{"compound": "ScInNAs", "space_group": "P3m1, no. 156", "method": "DFT (PBEsol)", "remark": "doubtful: it includes the strain energy of another functional's geometry", "ΔEf [eV per atom]": -0.6}
{"compound": "PtZrP2Cl2", "space_group": "Pm, no. 6", "method": "PBE+D3(BJ)", "ΔEf [eV per atom]": -0.9}
{"compound": "ordered Ta0.5Nb0.5N", "space_group": "P4/mmm, no. 123", "method": "DFT (PBEsol)", "ΔEf [eV per atom]": -1.1}
{"compound": "CuAg4Cr3O8", "space_group": "P2, no. 3", "method": "PBE+U", "ΔEf [eV per atom]": -1.3}
{"compound": "AlGaIn2Se6", "space_group": "P-6m2, no. 187", "method": "PW91", "ΔEf [eV per atom]": -0.5}
{"compound": "PVSe2Te2", "space_group": "P2/m, no. 10", "method": "PBE+D3(BJ)", "ΔEf [eV per atom]": -0.2}
{"compound": "Li2GaAlO4", "space_group": "P-3m1", "method": "DFT (PBEsol)", "ΔEf [eV per atom]": -2.2}
{"compound": "AlGaIn4P6", "space_group": "Cm, no. 8", "method": "DFT (PBE)", "remark": "doubtful: it includes the strain energy of another functional's geometry", "ΔEf [eV per atom]": -0.3}
{"compound": "Ti2ZrHfSe8", "space_group": "P2/m, no. 10", "method": "PBE+D3(BJ)", "ΔEf [eV per atom]": -1.2}
{"compound": "Mo3N2", "space_group": "R-3m", "method": "PET-MAD-S 1.6 (machine-learned potential)", "ΔEf [eV per atom]": -0.2}
{"compound": "ideal β-cristobalite GeO2", "method": "DFT (PBEsol)", "ΔEf [eV per atom]": -1.5, "measured": "GeO2 (amorphous): formation enthalpy = -128.3 kcal/mol, or -1.855 eV/atom (298 K, glass)"}
{"compound": "Ti2SrBaO6", "space_group": "Pmm2, no. 25", "method": "MACE-MPA-0 (machine-learned potential)", "ΔEf [eV per atom]": -3.3}
{"compound": "AuCuTe", "space_group": "Cmcm, no. 63", "method": "PBEsol+D3(BJ)", "remark": "doubtful: it includes the strain energy of another functional's geometry", "ΔEf [eV per atom]": 0.2}
{"compound": "melilite-type FeBa2Ge2O7", "method": "PBE+U", "ΔEf [eV per atom]": -2.6}
{"compound": "K6Na3MnSb4", "space_group": "P63/mmc", "method": "DFT (PBE)", "ΔEf [eV per atom]": -0.4}
{"compound": "MoP", "space_group": "P63/mmc, no. 194", "method": "DFT (LDA)", "ΔEf [eV per atom]": -0.7}
{"compound": "BiSbSeTe2", "space_group": "Imm2, no. 44", "method": "PET-OMat-S (machine-learned potential)", "ΔEf [eV per atom]": -0.1}
{"compound": "NiZnPCl", "system": "sheet", "method": "DFT (PBE)", "ΔEf [eV per atom]": -0.1}
{"compound": "PtNi", "space_group": "P-6m2, no. 187", "method": "DFT (PBEsol)", "ΔEf [eV per atom]": 0.0, "measured": "PtNi (P4/mmm): formation enthalpy = -19 kJ/mol (298 K, calorimetry)"}
{"compound": "CrAg5F8", "space_group": "R-3m, no. 166", "method": "PBE+U", "ΔEf [eV per atom]": -1.7}
{"compound": "MoZrNb2O8", "space_group": "Pmm2, no. 25", "method": "DFT (PBEsol)", "ΔEf [eV per atom]": -2.5}
{"compound": "TiTlCsF6", "space_group": "P3m1, no. 156", "method": "PET-MAD-S 1.6 (machine-learned potential)", "ΔEf [eV per atom]": -3.3}
{"compound": "WTaHfC3", "space_group": "C2/c, no. 15", "method": "DFT (PBE)", "ΔEf [eV per atom]": -0.5}
{"compound": "LiGe2C4", "space_group": "Amm2, no. 38", "method": "DFT (r2SCAN)", "remark": "doubtful: it includes the strain energy of another functional's geometry", "ΔEf [eV per atom]": 0.6}